Q: What does r²SCAN give for WFeSi (Pnma, No. 62) (NM calculation)?
A: The V/N is 12.4 Å3/atom.

Q: What does r²SCAN give for KScOCl2 (P4/mmm, No. 123)?
A: The V/N is 21.6 Å3/atom.

Task: estimate the r²SCAN result for Co8PdPt (P4/m, No. 83).
Answer: V/N 11.8 Å3/atom

When MgSiP2 (I-42d) is measured, the volume is 20.65 Å³/atom (diffraction).
Q: What does r2SCAN+rVV10 give for chalcopyrite MgSiP2?
A: The V/N is 20.7 Å3/atom.

Task: estimate the r2SCAN+rVV10 result for TlBaInThTe5 (Cmc2_1, No. 36).
Answer: V/N 36.9 Å3/atom

Q: What does GGA-PBE give for Hf3AlO (Pm-3m)?
A: The V/N is 17.2 Å3/atom.

Q: What does r²SCAN give for MgIr2Sn2 (P-3m1)?
A: The V/N is 18.8 Å3/atom.

Q: What does r2SCAN+U give for CaYV2O6 (P2_1, No. 4)?
A: The V/N is 11.0 Å3/atom.

Task: estimate the r²SCAN result for Lu3Ru9Ga2B4 (P6/mmm, No. 191).
Answer: V/N 14.2 Å3/atom

Task: estimate the GGA-PBE result for LiCa2Tl (Fm-3m, No. 225).
Answer: V/N 28.9 Å3/atom

As measured, UO3 (Pm-3m) has a volume of 18.06 Å³/atom (diffraction).
Q: What does r2SCAN+rVV10 give for η-UO3?
A: The V/N is 13.2 Å3/atom.

Q: What does r2SCAN+rVV10 give for RbYHgS3 (Cmcm, No. 63)?
A: The V/N is 26.6 Å3/atom.

Q: What does r²SCAN give for Li2FeBr4 (Cmmm, No. 65)?
A: The V/N is 23.2 Å3/atom.

Q: What does r²SCAN give for Li3MgTaO5 (P-1)?
A: The V/N is 9.3 Å3/atom.

Task: estimate the r²SCAN result for CsBiHf2O6 (Pmn2_1, No. 31).
Answer: V/N 14.8 Å3/atom

Task: estimate the r²SCAN result for CsRbS (F-43m, No. 216).
Answer: V/N 42.7 Å3/atom

Q: What does r²SCAN give for Mn8Fe3Ni5 (Pm-3m, No. 221)?
A: The V/N is 12.1 Å3/atom.

Q: What does r²SCAN give for KHgCd (Pnma, No. 62)?
A: The V/N is 30.8 Å3/atom.

Q: What does r²SCAN give for K2BeSnTe4 (I-42m, No. 121)?
A: The V/N is 32.7 Å3/atom.

Q: What does r²SCAN give for Li3MoIr3 (P3m1, No. 156) (NM calculation)?
A: The V/N is 14.5 Å3/atom.

Task: estimate the r2SCAN+rVV10 result for Sr(OH)Cl (P6_3mc, No. 186).
Answer: V/N 18.2 Å3/atom

Task: estimate the r²SCAN result for HfZrN3 (Pbam, No. 55).
Answer: V/N 13.0 Å3/atom

Task: estimate the GGA-PBE result for TlSbBr4 (P2/c).
Answer: V/N 39.8 Å3/atom

Task: estimate the HSEsol result for Li3Nb3Se2S4 (P-62m).
Answer: V/N 16.5 Å3/atom

In experiments on SrAgAs (P63/mmc), the volume is 24.55 Å³/atom (diffraction).
Q: What does GGA-PBE give for SrAgAs (P6_3/mmc, No. 194)?
A: The V/N is 25.5 Å3/atom.

Q: What does r2SCAN+U+rVV10 give for TiVBr6 (P1, No. 1)?
A: The V/N is 28.3 Å3/atom.

Task: estimate the r²SCAN result for GdNi9Si4 (I4/mcm).
Answer: V/N 12.1 Å3/atom

Task: estimate the GGA-PBE result for HfTiSi (I4/mmm, No. 139).
Answer: V/N 17.2 Å3/atom

Task: estimate the r²SCAN result for BiSi2BO4(BO3)2 (C2).
Answer: V/N 12.7 Å3/atom

Q: What does r²SCAN give for Pb3Ta4O13 (R3m, No. 160)?
A: The V/N is 14.8 Å3/atom.

Task: estimate the GGA-PBE result for Tb4Nb2O11 (Cm).
Answer: V/N 13.1 Å3/atom

When TiZn3 (Pm-3m) is measured, the volume is 15.20 Å³/atom (diffraction).
Q: What does GGA-PBE give for L12 TiZn3 (Pm-3m)?
A: The V/N is 15.1 Å3/atom.